First-principles data

compound  space group  case  experiment  functional  remark  result
CaLa3Se4  Cmmm, no. 65  -  -  SevenNet-0 (machine-learned potential)  without LO-TO splitting  highest phonon wavenumber at q = 0 (without LO–TO splitting) 167 cm⁻¹
FeBi2O6  Pnnm, no. 58  -  -  DFT (PBEsol)  -  enthalpy of formation -1.16 eV atom⁻¹
FrRb2TaTe4  I-42m, no. 121  I222 ordering  -  r2SCAN meta-GGA  -  configurational energy (I-42m ordering taken as zero) -0.001 meV atom⁻¹
TiCoRhSi  Cmmm, no. 65  -  -  DFT (PBEsol)  -  volume 12.4 Å³ per atom
Y2ZrO3  P-3m1, no. 164  -  -  optB86b-vdW  doubtful: it includes the strain energy of another functional's geometry  enthalpy of formation -2.90 eV atom⁻¹
cubic potassium niobate  -  uniaxial strain ∥ [001]: +1%  -  r2SCAN meta-GGA  doubtful: two programs disagree under PBEsol  optical constant k at λ = 193 nm 0.409
dicobalt boride  I4/mcm, no. 140  under 5 GPa  -  r2SCAN meta-GGA  -  volumetric strain -1.724 %
CaCdC2O6  R-3, no. 148  constrained to the CaMgC2O6 lattice  -  GW (G₀W₀@PBEsol)  -  calculated bandgap energy 6.59 eV
PuOs2Sn2  I4/mmm  -  -  HSE06 hybrid DFT  doubtful: it relaxed to a cell whose proportions differ from the given one's by over 8%  calculated bandgap energy 0.00 eV
lead metavanadate  Pmma, no. 51  -  -  MACE-MPA-0 (machine-learned potential)  -  lowest ω_opt(Γ) (< 0 if imaginary) -370.8 cm⁻¹
Ni7Si  P-6m2, no. 187  -  -  PET-OMat-S (machine-learned potential)  -  volume 10.7 Å³ per atom
FePt5  P4/mmm, no. 123  up-up-down spin configuration  -  DFT (PBEsol)  -  mean distance to the closest neighbouring atom 2.678 Å
TaNbCo3Cu  R3m, no. 160  -  -  r2SCAN+rVV10  doubtful: a missing or small moment may come from starting with too little spin, or none  density of states within about 0.2 eV of the Fermi energy 1.047 states/eV per atom
pentaniobium trisilicide  I4/mcm, no. 140  (110) plane strained biaxially by -2.4%  -  r2SCAN meta-GGA  -  density of states within about 0.4 eV of the Fermi energy 0.388 states/eV per atom; elastic strain energy 25.02 meV atom⁻¹; average in-plane stress (tensile positive) -10.79 GPa
ordered TaGa0.75Al0.25  Pmm2, no. 25  uniaxial strain ∥ [001]: +1%  -  HSE06 hybrid DFT  -  volume 16.3 Å³ per atom
ordered In0.5Ga0.5P0.25As0.75  Cmm2, no. 35  P1 ordering, 67% unlike pairs  -  HSE06 hybrid DFT  -  volume 24.9 Å³ per atom
HfRu5Si4  P4/mmm, no. 123  -  -  MACE-MPA-0 (machine-learned potential)  -  volume 13.5 Å³ per atom
Ag3AsSe4  P-43m  -  -  HSE06 hybrid DFT  -  volume 26.5 Å³ per atom
SrAgTeF  P4/nmm, no. 129  -  -  HSE06 hybrid DFT  -  calculated bandgap energy 2.38 eV
Zr3Pd2NiAl3  P-62m, no. 189  uniaxial strain ∥ [11-20]: -0.5%  -  DFT (PBEsol)  -  density of states within about 0.2 eV of the Fermi energy 0.477 states/eV per atom; elastic strain energy 0.259 meV atom⁻¹; σ (uniaxial, tension positive) -0.665 GPa
Ru3Co2Ag5  R-3m, no. 166  -  -  MACE-MPA-0 (machine-learned potential)  -  enthalpy of formation 0.76 eV atom⁻¹
Si3Nb2C2N3  R3m, no. 160  under 16 GPa  -  DFT (PBEsol)  -  density of states within about 0.2 eV of the Fermi energy 0.198 states/eV per atom
alpha-ruthenium(III) iodide  R-3, no. 148  -  -  HSE06 hybrid DFT  -  calculated bandgap energy 0.00 eV
Nd2NiO4  I4/mmm, no. 139  -  volume 12.96 Å³/atom (diffraction)  SevenNet-0 (machine-learned potential)  -  volume 13.8 Å³ per atom
α-krypton difluoride  -  -  -  HSE06+D3  -  calculated Eg^dir 5.554 eV
InAlSb2  P63mc  -  -  HSE06+D3(BJ)  -  calculated bandgap energy 0.00 eV
Pd5Ag  C2/m, no. 12  (001) plane strained biaxially by +1%  -  r2SCAN+D3(BJ)-ATM  -  density of states within about 0.2 eV of the Fermi energy 1.611 states/eV per atom; elastic strain energy 2.630 meV atom⁻¹; average in-plane stress (tensile positive) 2.659 GPa
Al5N2P2Sb  R3m  on the lattice of Ga5N2P2Sb  -  HSE06 hybrid DFT  doubtful  density of states within about 0.2 eV of the Fermi energy 0.047 states/eV per atom
ordered Bi2Te2Se0.5S0.5  P2/m, no. 10  uniaxial strain ∥ [010]: -0.75%  -  evGW@r2SCAN  -  calculated Eg^dir 0.735 eV
ReMoSe4  Cmm2  -  -  vdW-DF-cx  -  density of states within about 0.2 eV of the Fermi energy 0.481 states/eV per atom
BaAl2Fe2O7  P63/m  at 4.5 GPa  -  r2SCAN+rVV10  -  net magnetic moment μ 0.83 μB/atom
ordered Ba0.5Sr0.5Zr0.5Ti0.5O3  F-43m, no. 216  -  -  DFT (PBEsol)  -  calculated Eg^dir 2.402 eV